Calculated properties

Task: estimate the PBEsol result for BaHgAsH [P4/nmm] (-1% biaxial strain in the (001) plane).
Answer: computed band gap 0.00 eV

Experimentally, unstrained CaSiO3 (P-1) has a volume of 12.56 Å³/atom (diffraction).
Task: estimate the rigid-ion Morse (force field) result for cubic CaSiO₃ perovskite [Pm-3m, No. 221] (+1.5% (110) biaxial strain).
Answer: cell volume per atom 9.9 A^3/atom

Task: estimate the LDA result for LiCu₂VS₄ [P-42m, No. 111].
Answer: K0 32 GPa

Task: estimate the HSE06 result for CdHgZn₂Te₃Se [Cm, No. 8].
Answer: ρ 6.164 g cm⁻³, mean nearest-neighbour distance 2.625 angstrom, a 8.823 angstrom, unit cell dimension b 8.791 angstrom, unit-cell parameter c 6.291 angstrom and β angle of the conventional unit cell 90.17 degrees

Q: What does PBEsol give for SrClBr [R-3m, No. 166] (under biaxial strain of +1% in the (11-20) plane, other dimensions fixed) (remark: without LO-TO splitting)?
A: The highest phonon wavenumber at q = 0 (without LO–TO splitting) is 168 1/cm.

Task: estimate the HSE06 result for HfIrCu [Cmcm, No. 63] (-2.25% (010) biaxial strain).
Answer: density of states within about 0.2 eV of the Fermi energy 0.424 states/eV per atom, E_strained − E_unstrained 14.37 meV/atom and mean in-plane stress σ∥ (positive = tensile) -6.495 GPa

Q: What does HSE03 give for HfWIn₄ [F-43m, No. 216]?
A: The computed band gap is 0.00 eV.

Q: What does PBEsol give for NbCd₂Ag [P4/mmm, No. 123]?
A: The direction-averaged ρλ is 10.79 10⁻¹⁶ Ω m², the product of resistivity and electron mean free path in the ab plane is 8.955 10⁻¹⁶ Ω m², the ρ × λ parallel to the c axis is 18.30 10⁻¹⁶ Ω m², the Poisson's ratio (Hill) is 0.364, the longitudinal wave velocity of the polycrystalline aggregate is 4.125 km s⁻¹ and the shear sound speed (polycrystalline) is 1.909 km s⁻¹.

Task: estimate the PBEsol result for GeSi3O8 [C2/m].
Answer: cell volume per atom 8.2 A^3/atom

Q: What does PBEsol give for KAsTe2 [R3m]?
A: The min. optical phonon freq. at Γ (imag. as negative) is 79.79 1/cm, the average lattice thermal conductivity at 300 K is 1.631 W/mK, the basal-plane (⊥ c) lattice thermal conductivity at T = 300 K is 1.885 W/mK, the κL along the c axis at 300 K is 1.122 W/mK and the Tr(κL)/3 at 300 K with zero isotopic mass variance is 1.639 W/mK.

Task: estimate the HSE06 result for Cu₃InSnSe₂ [R-3m, No. 166].
Answer: density of states within about 0.2 eV of the Fermi energy 0.401 states/eV per atom

Task: estimate the PBEsol result for LuZnGa₃ [I4mm, No. 107].
Answer: formation energy from the elements -0.32 eV per atom